DFT results

We ran GGA-PBEsol on Ir substituting for Co in Co2FeSi in Fm-3m (1 in 16) and found that its density of states within about 0.4 eV of the Fermi level is 1.060 states/eV per atom, its spin polarisation near the Fermi level is -66.12 %, its net spin moment of the cell is 41.57 μB and its largest spin moment on one atom is 2.728 μB. We ran GGA-PBEsol on P on the O site (site 4 of 4) in NaI₃O₈ in P-4 (3.12% P) and found that its calculated gap between filled and empty levels is 0.636 eV. When a (100)-oriented surface of HfAu₄Ga in Cmmm (9.8 Å film) is calculated with HSE, the work function is 4.93 eV. When LaMnO3 in R-3c is calculated with GGA-PBEsol, the largest spin moment on one atom is 3.095 μB. Experimentally, LaMnO3 (Pnma) has an ordered moment of 3.87 μB (for Mn).